Task: estimate the r²SCAN, quasi-harmonic to first order result for B-V2O5 (C2/c).
Answer: mean linear thermal expansion at 300 K by r2SCAN 8.3 10⁻⁶/K, mean linear thermal expansion from 300 to 1000 K by r2SCAN 9.5 10⁻⁶/K, mean Grüneisen parameter at 300 K by r2SCAN 1.03 and thermal pressure coefficient at 300 K by r2SCAN 2.95 MPa/K
As measured, V2O5 (Pmmn) has a linear thermal expansion coefficient of 17.2 10⁻⁶/K (303 to 902 K, X-ray powder diffraction).